Simulation summary

According to LDA, CsK₂OCl in P4/mbm (remark: doubtful: it includes the strain energy of another functional's geometry) has a formation energy of -1.6 eV per atom.

At the LAK level, LiBSnO4 in I-4 (remark: doubtful) shows a hole mass (harmonic mean over directions) of 2.779 m_e.

According to HLE16, ordered In₀.₅Ga₀.₅Se₀.₂₅S₀.₇₅ in Pm has an electron effective mass of 0.76 electron masses.

At the r²SCAN level, KLiCdS2 in P2/c shows a lowest optical phonon at the zone centre (negative if imaginary) of -136.6 cm⁻¹, a mean electronic relative permittivity of 3.812 and a long-wavelength refractive index (mean over directions) of 1.952.

According to vdW-DF, KLiGeCl6 in F-43m has a volume of 26 Å³ per atom.

According to GGA-PBEsol, VTa₂NbC₄ in Pmmm has a bulk modulus of 329 GPa.

According to LAK, Ba₂SrSnO in P4/mmm has a volume of 32 Å³ per atom.

At the PET-MAD-S 1.6 (machine-learned potential) level, Li₃HF₂ in P3̄m1 shows a formation energy of -2.3 eV per atom.

At the AM05 level, Cu₃SeS in R3 shows a density of states within about 0.4 eV of the Fermi level of 0.706 states/eV per atom.

Experimentally, KBe2BO3F2 (R32) has a volume of 11.78 Å³/atom (diffraction). At the mBEEF level, KBe₂BO₃F₂ in R32 shows a volume of 12 Å³ per atom.

At the HSE level, TiNbSi in P4/nmm shows a lowest optical phonon at the zone centre (negative if imaginary) of 143.9 cm⁻¹.

According to MEAM (force field), V₂Ni in Fmmm (remark: doubtful: it relaxed to a cell whose proportions differ from the given one's by over 8%) has a volume of 13 Å³ per atom.

At the rev-vdW-DF2 level, ZrAuAl in P6̄m2 shows a formation energy of -0.6 eV per atom.

Experimentally, WIr (Pmma) has a volume of 14.78 Å³/atom (diffraction). At the PET-MAD-S 1.6 (machine-learned potential) level, WIr in Cmmm shows a volume of 15 Å³ per atom.

According to LDA, Ca₂CdSe₂F₂ in P4̄m2 has a formation energy of -2.6 eV per atom.

According to r²SCAN, MgHfF₆ in C2/m (remark: without LO-TO splitting) has a highest zone-center phonon of 668 cm⁻¹.